Within r2SCAN, tetrarooseveltite (BiAsO4) is found to have an electronic permittivity by r2SCAN of 4.97.

Within r²SCAN+U, Ba2MnO3 [Pnma] is found to have an energy of formation of -2.57 eV/atom.

A neutral O vacancy in Li4Be3V3O12Cl [P-43n] (O-rich) was studied in r²SCANh, where its defect formation energy equals 5.68 eV.

the Pb2PtSn3O12 (10-2) surface [P2/c] was studied in r²SCAN+rVV10, where its surface energy equals 1.50 J/m2.

KVO3 [Pbcm] was studied in r2SCAN, where its volume equals 15.7 Å³/atom. Measurements on it find a volume of 15.87 Å³/atom (diffraction).

Y2CoSiI2 [R3m] was studied in r2SCAN (remark: the magnetic order is undecided), where its largest atomic moment equals 0.67 μB, its magnetisation equals 0.04 T, its size of the spin polarisation at Fermi level equals 54 % and its lead of parallel spins over the best other order equals 0.0 meV per magnetic atom.

Within r2SCAN, the CsCl-type ScRu (211) surface is found to have a work function of 3.70 eV.

Within r2SCAN, Mg6HgIn [P-6m2] is found to have a shear modulus of 20 GPa and a Young's modulus of 54 GPa.